DFT results

A free-standing 2D crystal of ZrSnS4 in C2/m, #12 (1 layer) was studied in DFT-LDA, where its electron affinity equals 6.5 eV. Within DFT (PBEsol), a (010)-oriented alpha-PbO2-type TiO2 surface (11.0 Å film) is found to have an electron affinity of 4.5 eV. In the lab, TiO2 (phase not stated) shows an electron affinity of 3.9 eV. A slab cut parallel to the (010) plane of MgZn2S3 (about 12 Å thick ({110} on the underlying cubic axes)) was studied in revPBE+D3(BJ), where its electron affinity equals 3.0 eV. A sheet of GeBi2Te4 in R-3m (2 layers) was studied in DFT (PBE), where its electron affinity equals 4.2 eV. A (001) film of SrS (about 12 Å thick) was studied in DFT (PBEsol), where its electron affinity equals 1.6 eV. A free-standing 2D crystal of beta-InSe (2 layers) was studied in HSE06@PBE, where its electron affinity equals 4.3 eV. When InSe (layered, R3m) is measured, the electron affinity is 4.45 eV (few layers). Within r2SCAN+rVV10, a free-standing 2D crystal of 3R-MoSe2 in R3m, #160 (3 layers) (remark: doubtful) is found to have an electron affinity of 4.2 eV. Within DFT (PBE), a (010)-oriented orthorhombic MgGeN2 surface in Pna2_1, #33 (10.0 Å film) is found to have an electron affinity of 3.4 eV. A sheet of Sc2Ge2S5 in P-3m1 (1 layer) was studied in DFT-LDA, where its electron affinity equals 5.2 eV. A free-standing 2D crystal of Ga2SeS in R3m, #160 (1 layer) was studied in r2SCAN+D3(BJ) (remark: doubtful), where its electron affinity equals 3.8 eV. The (001) surface of SnGeO4 in P21/c (9.8 Å film) was studied in PBE+D3(BJ), where its electron affinity equals 6.6 eV. a (10-10)-oriented Al2InGa3Sb6 surface in P31m, #157 (13.1 Å film) was studied in PW91, where its electron affinity equals 3.8 eV. Within LAK, a (11-20)-oriented K4ZnP2 surface in R-3m, #166 (8.5 Å film) is found to have an electron affinity of 2.4 eV. Within DFT-LDA, a free-standing 2D crystal of Ge4SSeTe2 in P2_1/m, #11 (1 layer) is found to have an electron affinity of 4.0 eV. a (11-20)-oriented GaAlNP surface in P3m1, #156 (3.5 Å film) was studied in DFT (PBEsol), where its electron affinity equals 3.2 eV. a (100)-oriented SnGeSi surface in C2/m, #12 (6.2 Å film, hydrogen-capped) was studied in DFT (PBE), where its electron affinity equals 3.7 eV.